Simulation summary

We ran revPBE on face-centered cubic Ag (111) (slab thickness = 9.6 Å) and found that its E_vac − E_F is 4.24 eV. In the lab, it shows a work function of 4.72 eV (fcc, (111) face, photoelectric measurement).
When the (110) facet of Ru-Al compound RuAl2 [I4/mmm, #139] (slab thickness = 4.5 Å) is calculated with r2SCAN, the E_vac − E_F is 4.56 eV.
We ran PBEsol on a (001) film of Hf2Au (about 12 Å thick) and found that its E_vac − E_F is 4.12 eV.
When the (11-20) surface of Fe2SeTe [P-6m2] (7.8 Å film) is calculated with PBEsol, the E_vac − E_F is 4.48 eV.
When the (10-10) surface of TiS [P63/mmc] (11.0 Å film) is calculated with PBE, the E_vac − E_F is 3.97 eV.
We ran vdW-DF on Al5 As2 N3 (100) [I-4m2, #119] (slab thickness = 5.3 Å) and found that its E_vac − E_F is 4.09 eV.
When the (110) facet of niobium phosphide (NbP) [I4_1md, #109] (slab thickness = 5.9 Å) is calculated with r2SCAN, the E_vac − E_F is 3.83 eV.
We ran vdW-DF-cx on the (101) facet of nickel boride (Ni2B) [I4/mcm, #140] (slab thickness = 4.8 Å) and found that its E_vac − E_F is 5.12 eV.
We ran PBEsol on a (001) film of Co-Al compound CoAl (approximately 12 Å thick, indexed in the ordered unit cell, with Ti on the outermost Al sites) and found that its E_vac − E_F is 3.84 eV.
When neutral antisite S on the Sb sublattice (S_Sb) (next to 2 S and 4 Te) in a sheet of ordered Sb2S1.5Te1.5 (20 atoms per supercell) is calculated with PBE+D3 (remark: doubtful), the E_vac − E_F is 6.12 eV.
When a sheet of molybdenum rhenium sulfide (MoReS4) [C2/m, #12] (layer number N = 1) is calculated with LDA, the E_vac − E_F is 4.70 eV.
We ran PBE on the (010) surface of HfZrSi2 [P21/c] (13.8 Å film) and found that its E_vac − E_F is 2.72 eV.
When the (110) facet of iron cobalt boride (FeCoB) [Fmmm, #69] (slab thickness = 7.1 Å) is calculated with PBEsol, the E_vac − E_F is 4.54 eV.
We ran r2SCAN+D3(BJ)-ATM+SOC on ordered Hf0.5Ti0.5Si (010) [Pmc2_1, #26] (slab thickness = 10.3 Å) and found that its E_vac − E_F is 3.98 eV.
We ran r2SCAN on the (11-20) surface of Li2Si [R-3m] (4.3 Å film) and found that its E_vac − E_F is 3.04 eV.
When the (010) facet of platinum palladium germanide (PtPdGe2) [P2_1/m, #11] (slab thickness = 3.6 Å) is calculated with PBEsol, the E_vac − E_F is 4.93 eV.
When C1 N2 Ta3 (010) [Amm2, #38] (slab thickness = 4.6 Å) is calculated with PBE, the E_vac − E_F is 4.31 eV.
When the (100) facet of titanium nickel silicide (TiNiSi2) [Pmn2_1, #31] (slab thickness = 9.5 Å) is calculated with r2SCAN, the E_vac − E_F is 4.36 eV.
We ran PBEsol on body-centered cubic Au (111) (slab thickness = 3.7 Å) and found that its E_vac − E_F is 5.21 eV. Experiment gives Au (Fm-3m) a work function of 5.3 eV (single crystal, (111) face).
We ran r2SCAN on a substitutional As impurity at the Se site (As_Se) in a sheet of Hf1 Nb1 S1 Se1 Te2 (on 1 of 6 sublattice sites) and found that its E_vac − E_F is 4.85 eV.
We ran LDA on a sheet of S1 Se3 Sn1 Ti1 [Pm, #6] (3-layer stack) (remark: doubtful) and found that its E_vac − E_F is 6.12 eV.
When the (11-20) surface of AlCu [P-6m2] (11.0 Å film) is calculated with LDA, the E_vac − E_F is 4.18 eV.
We ran LDA on a substitutional Cd impurity at the As site (Cd_As) in a sheet of As1 I3 (on 1 of 8 sublattice sites) and found that its E_vac − E_F is 6.33 eV.
When ordered W0.5Mo0.5 (010) [Cmmm, #65] (slab thickness = 4.4 Å) is calculated with LDA, the E_vac − E_F is 4.75 eV.
We ran PBE on a substitutional Pb impurity at the Bi site (Pb_Bi) (site 1 of 2) in a sheet of Bi2 In1 Sb1 Te6 (on 1 of 4 sublattice sites) (remark: doubtful) and found that its E_vac − E_F is 5.10 eV.
We ran revPBE on the (010) surface of ZrP2 [Pnma] (7.0 Å film) (remark: doubtful) and found that its E_vac − E_F is 4.31 eV.
We ran PBEsol on the (100) facet of Hf-Pd compound Hf2Pd [I4/mmm, #139] (slab thickness = 9.8 Å) and found that its E_vac − E_F is 3.76 eV.
We ran PBEsol on a (11-20) film of CoNiGeSi3 (about 8 Å thick) and found that its E_vac − E_F is 4.94 eV.
We ran PBEsol on the (11-20) facet of Th-Ag compound ThAg2 [P6/mmm, #191] (slab thickness = 4.8 Å) and found that its E_vac − E_F is 4.03 eV.
When the (100) facet of copper tin oxide (CuSnO2) [P4/nmm, #129] (slab thickness = 7.6 Å) is calculated with PBEsol, the E_vac − E_F is 4.64 eV.
We ran r2SCAN on a sheet of hafnium tin telluride (HfSnTe4) and found that its E_vac − E_F is 5.30 eV.
We ran r2SCAN on the (001) facet of nickel telluride (Ni3Te2) [P2_1/m, #11] (slab thickness = 15.2 Å) and found that its E_vac − E_F is 4.70 eV.